Crystal, Space group, Case, Functional, Volume per atom [Å3/atom], experiment
titanium tritelluride, P2₁/m, at a pressure of 4 GPa, HSE06+D3(BJ), 23.1, -
AsCu₃S₄, P4̄3m, -1% [110] uniaxial strain, HISS, 18.2, unstrained AsCu3S4 (Pmn21): volume = 18.27 Å³/atom (diffraction)
Y2PdRh, P4/mmm, -, DFT-PBEsol, 20.1, -
MnP-type WP, Pnma, -, HISS, 14.2, volume = 14.39 Å³/atom (diffraction)
SnPtS2Se2, C2/m, +0.8% uniaxial strain along [001], rVV10, 23.8, -
bridgmanite (magnesium metasilicate), Pnma, -, rigid-ion Morse (force field), 8.7, volume = 8.12 Å³/atom (diffraction)
ordered In₀.₈Al₀.₂As₀.₂Sb₀.₈, R3m, -, DFT-r2SCAN, 32.7, -
Al₅N₆Sc, P4̄m2, "biaxial ε_∥ = +1.6%, (110) plane", MS1, 11.3, -
AlCuZn₂, I4̄m2, -, PET-OMat-S (machine-learned potential), 14.2, -
Ti2Rh, I4/mmm, +1% biaxial strain in the (100) plane, PET-MAD-S 1.6 (machine-learned potential), 15.4, -
TeSe2, C2, -1% uniaxial strain along [010], r2SCAN+D3(BJ), 28.9, -
silicon carbide, P3m1, -, HISS, 10.1, SiC (R3m): volume = 10.33 Å³/atom (diffraction)
InGa4N3As2, R3m, -, DFT-r2SCAN, 16.4, -
Ti2Pt2Ag2InAl, P-4m2, -, DFT-PBEsol, 16.1, -
N₃Ta₂W, R32, -, vdW-DF2, 11.4, -
BaPdSi2, R-3m, -, SOGGA11, 23.3, -